Computed values

EAM (force field) gives Ag (Fm-3m) a longitudinal acoustic velocity (polycrystalline average) of 3.707 km s⁻¹, a polycrystalline shear wave velocity of 1.688 km s⁻¹ and a Debye temperature ΘD from the average sound velocity of 219.9 K. In the lab, it shows a longitudinal speed of sound of 3.7 km/s, a transverse speed of sound of 1610 m/s (298 K) and a Debye temperature of 215 K (fcc).
PET-MAD-S 1.6 (machine-learned potential) gives WPS5 (C2/c) a lowest zone-center optical phonon frequency (negative if imaginary) of 57.18 cm-1.
optPBE-vdW predicts that Mg2Ga2O2Se3 (P-3m1) has a ΔEf of -1.43 eV per atom.
GW (G₀W₀@PBEsol) gives C8H6Se2 (P21/c) (on the lattice of C8H6S2) a theoretical electronic band gap of 3.73 eV.
r²SCAN+rVV10 predicts that anatase-type ZrO2 (I4_1/amd) has an atomic volume of 14.3 Å³/atom. Experimentally, ZrO2 (P21/c) has a volume of 11.74 Å³/atom (diffraction).
PBEsol gives LiFeO3 (R-3) an electron effective mass of 2.61 m0.
MACE-MPA-0 (machine-learned potential) gives Ti6CuGa2 (P-62m) a K0 of 111 GPa.
r²SCAN+D3(BJ) gives C5H5Cl3Ti (P2_1/m) (pressurized to 2 GPa) an atomic volume of 12.5 Å³/atom. As measured, C5H5Cl3Ti (P21/m) at ambient pressure has a volume of 14.71 Å³/atom (296 K, diffraction).
LAK predicts that Y2Sc2O (P4/mmm) (pressurized to 4 GPa) has a near-Fermi-level density of states (DOS, window half-width ≈ 0.2 eV) of 0.927 states/eV per atom.
r²SCAN+rVV10 predicts that Zr4NiPd3Sn4 (Fmm2) has a near-Fermi-level density of states (DOS, window half-width ≈ 0.4 eV) of 0.788 states/eV per atom.
PBEsol predicts that Y4PSe2S (P2/m) has an atomic volume of 22.2 Å³/atom.
SCAN predicts that NbO (Pm-3m) (-0.75% uniaxial strain along [111]) has a near-Fermi-level density of states (DOS, window half-width ≈ 0.2 eV) of 0.329 states/eV per atom.
PET-OMat-S (machine-learned potential) predicts that Sr2FeMoO6 (P4/mmm) has a lowest zone-center optical phonon frequency (negative if imaginary) of -538.9 cm-1.
PBEsol gives ordered ScMn2Si0.5Ge0.5C (Amm2) (+4.5% shear deformation between [100] and [001]) a near-Fermi-level density of states (DOS, window half-width ≈ 0.2 eV) of 0.639 states/eV per atom, a spin polarization near EF of 1.69 %, a largest local magnetic moment (spin contribution) of 1.103 Bohr magnetons, an elastic strain energy of 5.916 meV/atom and a shear stress τ of 3.342 GPa.
GW (G₀W₀@HSE06) predicts that BaCu2Se2 (Pnma) (+1.2% isotropic strain within the (001) plane) has a theoretical electronic band gap of 1.61 eV. In experiments on unstrained BaCu2Se2 (Pnma), the band gap is 1.63 eV (diffuse reflectance).
PBEsol gives Hg5S2Se2Te (C2/m) (on the lattice of Pb5S2Se2Te) (remark: doubtful: a control may not isolate what it is meant to, or may not be quite as described) a near-Fermi-level density of states (DOS, window half-width ≈ 0.2 eV) of 0.222 states/eV per atom.
PBEsol gives B5Al3PSb7 (Pmm2) an atomic volume of 20.9 Å³/atom.
v2-sregTM gives NbRuO4 (Cmmm) (lattice fixed to that of NbGeO4) a near-Fermi-level density of states (DOS, window half-width ≈ 0.2 eV) of 0.412 states/eV per atom, a spin polarization near EF of -34.35 % and a largest local magnetic moment (spin contribution) of 0.811 Bohr magnetons.
r²SCAN gives Ti4NbW3Cu4 (Pmm2) a mass density of 10.20 g/cc and an average nearest-neighbor distance of 2.641 Å.
HSE06+D3 gives C6H2B2Cl2O4 (P-1) (at 2 GPa) an atomic volume of 11.7 Å³/atom. As measured, C6H2B2Cl2O4 (P-1) at ambient pressure has a volume of 13.04 Å³/atom (100 K, diffraction).
SCAN predicts that NaGeBiTe3 (P3m1) has a directionally averaged hole effective mass (harmonic mean) of 0.444 m0.
HSE06 gives SrCuF4 (I4/mcm) a theoretical electronic band gap of 5.25 eV.
PBEsol gives Ni2SiO4 (Fd-3m) (+3% biaxial strain in the (001) plane, other dimensions held) (remark: doubtful) an electron effective mass of 1.01 m0.
LC-ωPBE gives Ga6As3P2Sb (Cm) (uniaxially strained by +3% along [001]) (remark: doubtful) a refractive index at 589 nm of 2.648 and an extinction coefficient k at 589 nm of 0.000.